Computed values

W5B21 in P63/m / LAK / V/N: 8.6 Å^3/atom
high-temperature Ru2Ge3 / DFT-PBE / V/N: 15.7 Å^3/atom [experimental value: volume 14.76 Å³/atom (diffraction)]
TaCl5 in C2/m / r2SCAN+D3 / calculated energy gap: 3.07 eV
red bronze KMo3O9 / DFT-PBE / length of lattice vector a: 15.520 angstrom / cell parameter along the b axis: 7.690 angstrom / unit cell dimension c: 6.473 angstrom / lattice angle β: 92.68 degrees
Tl2TeI6 in P21/c / DFT-PBE / V/N: 44.5 Å^3/atom [experimental value: volume 40.12 Å³/atom (diffraction)]
Y211 in Pnma / DFT (LDA) / E_form: -3.05 eV per atom [experimental value: formation enthalpy -2656 kJ/mol, or -3.059 eV/atom (orthorhombic Pnma, 298 K, dissolution calorimetry)]
Be2(BO3)(OH) in Pbca / DFT (LDA) / V/N: 7.8 Å^3/atom [experimental value: volume 8.25 Å³/atom (diffraction)]
filled skutterudite EuRu4Sb12 / HSEsol / V/N: 23.0 Å^3/atom
L10 platinum manganese / DFT-r2SCAN / E_form: -0.76 eV per atom
Li2Pd3B in P4332 / AM05 / E_form: -0.44 eV per atom
T′-Nd2CuO4 in I4/mmm / DFT-HSE06 (remark: the highest of several in any direction) / longitudinal-optical (LO) phonon frequency at the Brillouin zone center: 614 cm^-1
wurtzite-stannite Cu2CdGeS4 in Pmn21, on the r2SCAN structure / CAM-B3LYP / calculated direct gap Eg^dir: 4.36 eV [experimental value: band gap 2.04 eV (powder, external quantum efficiency edge)]
urania in Fm-3m / r2SCAN+U / aggregate shear modulus: 86.7 GPa / isotropic Young's modulus: 228 GPa / isotropic Poisson ratio ν: 0.314 / c11: 379 GPa / c12: 117 GPa / c13: 117 GPa [experimental value: shear modulus 82.2 GPa (fluorite, ceramic, 300 K, corrected to full density, sound speeds), Young's modulus 220 GPa (300 K), Poisson's ratio 0.3 (typical ceramic), C11 396 GPa (cubic, single crystal, 298 K), C12 119 GPa (uraninite, 298 K)]
skutterudite cobalt triarsenide / rev-vdW-DF2 / aggregate shear modulus: 86.2 GPa / isotropic Young's modulus: 208 GPa / isotropic Poisson ratio ν: 0.204 / c11: 250 GPa / c12: 50.5 GPa / c13: 50.5 GPa
α-tin in Fd-3m / HSEsol / length of lattice vector a: 6.486 angstrom [experimental value: a = 6.47 Å (α, gray, diamond cubic, 291 K)]
delafossite copper gallium oxide in R-3m / HSE06+D3 / calculated energy gap: 2.56 eV [experimental value: band gap 2.55 eV (powder, optical absorption)]
elpasolite CABB / BLYP / V/N: 40.8 Å^3/atom
spinel zinc gallate in Fd-3m / revPBE / static dielectric constant ε0: 12.4 [experimental value: static permittivity 10.5 (microwave Hakki-Coleman resonator)]
sodium trihydrogen selenite in P21/c, using the r²SCAN-relaxed structure / G0W0 from r2SCAN, plus r2SCAN's shift by spin-orbit coupling / calculated energy gap: 7.34 eV [experimental value: optical gap 4.9 eV (single crystal, 298 K, approximate value, optical absorption edge)]
RbPSe6 in Pca21 / DFT-HSE06 / V/N: 31.8 Å^3/atom [experimental value: volume 28.92 Å³/atom (293 K, diffraction)]
rock salt rubidium chloride in Fm-3m / revPBE+D3 / E_form: -2.13 eV per atom [experimental value: formation enthalpy -435.4 kJ/mol (298 K)]
KV4O10 in Cmcm / BEEF-vdW / E_form: -2.36 eV per atom
C40 niobium disilicide / optB88-vdW / V/N: 14.9 Å^3/atom [experimental value: volume 14.60 Å³/atom (diffraction)]
L12 YPd3 in Pm-3m / SCAN / length of lattice vector a: 4.080 angstrom [experimental value: a = 4.076 Å (ordered Cu3Au type)]